Formula & Space group & System & Functional & Remark & Result & experiment \\
\hline
orthorhombic PdYGe & #44 & - & r2SCAN & - & magnetization M 0.0 μ_B/atom & - \\
SrInAlTe4 & I222 & - & r2SCAN & - & shear elastic modulus 15 GPa; modulus of elasticity 37 GPa & - \\
orthorhombic Pd$_6$ZrMg$_5$ & #71 & (100) surface plane & r2SCAN & - & surface energy γ 1.2 J/m2 & - \\
hexagonal RhHfGe & #189 & (11-21) surface plane & r2SCAN & - & surface energy γ 1.7 J/m2 & - \\
InNb$_2$C MAX phase & - & (0001) surface plane & RPBE & - & ΔE_N (RPBE) -2.26 eV & - \\
orthorhombic HfSr$_2$S$_4$ & #55 & - & r²SCAN+rVV10 & - & theoretical density 4.64 g/cm³; energy above the lowest-energy combination of other phases 31 meV/atom; cohesive energy (E$_{coh}$) 5.46 eV per atom & - \\
MgAl2O4 spinel & Fd-3m & - & PBE0 & - & mean atomic volume 9 A^3/atom & volume = 9.87 Å³/atom (diffraction) \\
tetragonal Ta$_4$N$_5$ & #87 & (001) surface plane, sites: 1 & RPA, on RPBE's structures & - & hydrogen adsorption energy in the random phase approximation -0.16 eV & - \\
rhombohedral V$_2$TaC$_2$ & #166 & - & PBEsol & - & mean atomic volume 11 A^3/atom & - \\
cubic IrCr$_3$N & #221 & (100) surface plane, slab: large & RPBE & - & energy of adsorption of CO (GGA-RPBE) -1.857 eV & - \\
CdZnS2 & P-4m2 & As on S's site & r²SCAN, against HSE06's band edges & - & acceptor energy level E$_A$ measured from the top of the valence band 1.27 eV; depth ΔE of the deepest defect level from the closer of E$_c$ and E$_v$ 1.27 eV & - \\
orthorhombic Er$_4$SiTe$_3$ & #65 & (201) surface plane & r2SCAN & on (201), with the saddle 0.08 eV below the gas & energy barrier for dissociating gaseous NH$_3$ on the surface (r²SCAN) 0.00 eV & - \\